Calculated properties

| Formula | Symmetry | Method | Remark | Result | experimental value |
|---|---|---|---|---|---|
| monoclinic Co$_2$Mn$_3$F$_{10}$ | C2/m | r2SCAN+U | - | maximum local magnetic moment 4.26 Bohr magnetons; saturation magnetization 0.56 T; min(E$_{non}$-FM) − E$_{FM}$ -18 meV per magnetic atom | - |
| GdFeO3-type YTiO$_3$ | - | PBE | - | maximum local magnetic moment 0.63 Bohr magnetons; saturation magnetization 0.20 T; modulus of the electron spin polarization P(E$_F$) 100 %; min(E$_{non}$-FM) − E$_{FM}$ 6 meV per magnetic atom | ordered moment 0.77 μB (powder, for Ti, low temperature, neutron diffraction), saturation moment per atom 0.16 μB (orthorhombic GdFeO3-type perovskite, single crystal, magnetometry) |
| Cs4FeO4 | I-4 | PBE | - | maximum local magnetic moment 2.67 Bohr magnetons; saturation magnetization 0.00 T; min(E$_{non}$-FM) − E$_{FM}$ -3 meV per magnetic atom | - |
| triclinic PaUTiO$_6$ | P-1 | r2SCAN | - | maximum local magnetic moment 1.81 Bohr magnetons; saturation magnetization 0.31 T; min(E$_{non}$-FM) − E$_{FM}$ 3 meV per magnetic atom | - |
| Cs2CoO3 | C2/m | HSE06 | - | maximum local magnetic moment 2.94 Bohr magnetons; saturation magnetization 0.00 T; min(E$_{non}$-FM) − E$_{FM}$ -345 meV per magnetic atom | - |
| tetragonal NaSr$_2$Zn$_2$N$_3$ | I4/mmm | r2SCAN | - | maximum local magnetic moment 0.08 Bohr magnetons; saturation magnetization 0.01 T; modulus of the electron spin polarization P(E$_F$) 76 %; min(E$_{non}$-FM) − E$_{FM}$ 1 meV per magnetic atom | - |
| tetragonal RbBa$_2$Cr$_2$F$_{11}$ | I4/mmm | r2SCAN+U | - | maximum local magnetic moment 2.39 Bohr magnetons; saturation magnetization 0.00 T; min(E$_{non}$-FM) − E$_{FM}$ -12 meV per magnetic atom | - |
| orthorhombic CuMnF$_6$ | Imma | r2SCAN | - | maximum local magnetic moment 2.44 Bohr magnetons; saturation magnetization 0.00 T; min(E$_{non}$-FM) − E$_{FM}$ -15 meV per magnetic atom | - |
| Tm6AuBi2 | P-62m | r2SCAN | 4f moments left out | maximum local magnetic moment 0.34 Bohr magnetons; saturation magnetization 0.21 T; modulus of the electron spin polarization P(E$_F$) 16 %; min(E$_{non}$-FM) − E$_{FM}$ 34 meV per magnetic atom | - |
| monoclinic Cs$_3$MnCl$_6$ | P2$_1$/c | PBE | - | maximum local magnetic moment 3.50 Bohr magnetons; saturation magnetization 0.00 T; min(E$_{non}$-FM) − E$_{FM}$ 0.0 meV per magnetic atom | - |
| monoclinic Sr$_8$Mn$_2$FeN$_8$ | C2/m | r2SCAN | the magnetic order is undecided | maximum local magnetic moment 2.49 Bohr magnetons; saturation magnetization 0.10 T; modulus of the electron spin polarization P(E$_F$) 1 %; min(E$_{non}$-FM) − E$_{FM}$ -2 meV per magnetic atom | - |
| orthorhombic HfFe$_6$Ga$_6$ | Immm | r2SCAN | - | maximum local magnetic moment 2.91 Bohr magnetons; saturation magnetization 0.93 T; modulus of the electron spin polarization P(E$_F$) 19 %; min(E$_{non}$-FM) − E$_{FM}$ 22 meV per magnetic atom | - |
| monoclinic Li$_3$Ni$_2$MoO$_6$ | C2/m | r2SCAN+U | - | maximum local magnetic moment 1.66 Bohr magnetons; saturation magnetization 0.00 T; min(E$_{non}$-FM) − E$_{FM}$ -2 meV per magnetic atom | - |
| orthorhombic TlMn$_2$CrO$_6$ | Cmcm | r2SCAN+rVV10 | the magnetic order is undecided | maximum local magnetic moment 2.48 Bohr magnetons; saturation magnetization 0.00 T; min(E$_{non}$-FM) − E$_{FM}$ -16 meV per magnetic atom | - |
| monoclinic MnV$_2$O$_5$ | Cc | r2SCAN+U | - | maximum local magnetic moment 3.91 Bohr magnetons; saturation magnetization 0.00 T; min(E$_{non}$-FM) − E$_{FM}$ -1 meV per magnetic atom | - |
| orthorhombic Rb$_2$VO$_3$ | Cmcm | r2SCAN+U | - | maximum local magnetic moment 0.65 Bohr magnetons; saturation magnetization 0.00 T; min(E$_{non}$-FM) − E$_{FM}$ -88 meV per magnetic atom | - |
| tetragonal Sc$_2$In$_3$ | P4/m | r2SCAN | the magnetic order is undecided | maximum local magnetic moment 0.11 Bohr magnetons; saturation magnetization 0.03 T; modulus of the electron spin polarization P(E$_F$) 14 %; min(E$_{non}$-FM) − E$_{FM}$ 1 meV per magnetic atom | - |
| orthorhombic Li$_3$FeO$_4$ | Pmn2$_1$ | PBE | - | maximum local magnetic moment 1.93 Bohr magnetons; saturation magnetization 0.00 T; min(E$_{non}$-FM) − E$_{FM}$ -5 meV per magnetic atom | - |
| orthorhombic silver difluoride | Cmce | r2SCAN | - | maximum local magnetic moment 0.48 Bohr magnetons; saturation magnetization 0.00 T; min(E$_{non}$-FM) − E$_{FM}$ -67 meV per magnetic atom | AgF2 (Pbca): ordered moment 0.7 μB (for Ag) |
| tetragonal La$_2$MnGaO$_6$ | I4/m | PBE | - | maximum local magnetic moment 3.13 Bohr magnetons; saturation magnetization 0.38 T; modulus of the electron spin polarization P(E$_F$) 100 %; min(E$_{non}$-FM) − E$_{FM}$ 2 meV per magnetic atom | - |
| cubic GdPd$_7$ | Fm-3m | r2SCAN | the magnetic order is undecided | maximum local magnetic moment 6.99 Bohr magnetons; saturation magnetization 0.62 T; modulus of the electron spin polarization P(E$_F$) 9 %; min(E$_{non}$-FM) − E$_{FM}$ 0.0 meV per magnetic atom | - |
| cubic Hf$_2$CuZn | Fm-3m | r2SCAN | - | maximum local magnetic moment 0.25 Bohr magnetons; saturation magnetization 0.16 T; modulus of the electron spin polarization P(E$_F$) 73 %; min(E$_{non}$-FM) − E$_{FM}$ 19 meV per magnetic atom | - |
| monoclinic manganese tetraphosphide | C2/c | r2SCAN | the magnetic order is undecided | maximum local magnetic moment 1.21 Bohr magnetons; saturation magnetization 0.00 T; modulus of the electron spin polarization P(E$_F$) 0.0 %; min(E$_{non}$-FM) − E$_{FM}$ -4 meV per magnetic atom | - |
| hexagonal Eu$_2$Os$_2$I | P6$_3$/mmc | r2SCAN+rVV10 | the magnetic order is undecided | maximum local magnetic moment 6.80 Bohr magnetons; saturation magnetization 1.18 T; modulus of the electron spin polarization P(E$_F$) 27 %; min(E$_{non}$-FM) − E$_{FM}$ 3 meV per magnetic atom | - |
| hexagonal Y$_3$FePd$_2$Al$_3$ | P-62m | r2SCAN | - | maximum local magnetic moment 2.52 Bohr magnetons; saturation magnetization 0.00 T; modulus of the electron spin polarization P(E$_F$) 0.0 %; min(E$_{non}$-FM) − E$_{FM}$ -36.1 meV per magnetic atom | - |
| infinite-layer SrFeO$_2$ | - | PBE | - | maximum local magnetic moment 2.67 Bohr magnetons; saturation magnetization 0.67 T; modulus of the electron spin polarization P(E$_F$) 71 %; min(E$_{non}$-FM) − E$_{FM}$ 74 meV per magnetic atom | ordered moment 3.6 μB (for Fe, 10 K, neutron powder diffraction) |
| orthorhombic TlCa$_2$MnO$_5$ | Ima2 | r2SCAN+U | - | maximum local magnetic moment 3.08 Bohr magnetons; saturation magnetization 0.00 T; min(E$_{non}$-FM) − E$_{FM}$ -89.5 meV per magnetic atom | - |
| cubic TiMn | Pm-3m | PBE | - | maximum local magnetic moment 1.06 Bohr magnetons; saturation magnetization 0.31 T; modulus of the electron spin polarization P(E$_F$) 71 %; min(E$_{non}$-FM) − E$_{FM}$ 14 meV per magnetic atom | - |
| cubic ordered Na$_{0.75}$Li$_{0.25}$FeO$_2$ | P4$_3$32 | r2SCAN | the magnetic order is undecided | maximum local magnetic moment 3.89 Bohr magnetons; saturation magnetization 0.00 T; min(E$_{non}$-FM) − E$_{FM}$ -31 meV per magnetic atom | - |
| ScCo3C | Pm-3m | r2SCAN | - | maximum local magnetic moment 1.24 Bohr magnetons; saturation magnetization 0.66 T; modulus of the electron spin polarization P(E$_F$) 28 %; min(E$_{non}$-FM) − E$_{FM}$ 20 meV per magnetic atom | - |
| rhombohedral K$_3$Cu$_3$AlF$_{12}$ | R-3m | r2SCAN | - | maximum local magnetic moment 0.72 Bohr magnetons; saturation magnetization 0.00 T; min(E$_{non}$-FM) − E$_{FM}$ -49 meV per magnetic atom | - |
| rhombohedral LiFe$_2$Cr$_3$O$_8$ | R3m | r2SCAN+U | - | maximum local magnetic moment 3.91 Bohr magnetons; saturation magnetization 0.00 T; min(E$_{non}$-FM) − E$_{FM}$ -108 meV per magnetic atom | Li0.5FeCr1.5O4 (alloy, spinel): saturation moment per atom 0.0786 μB |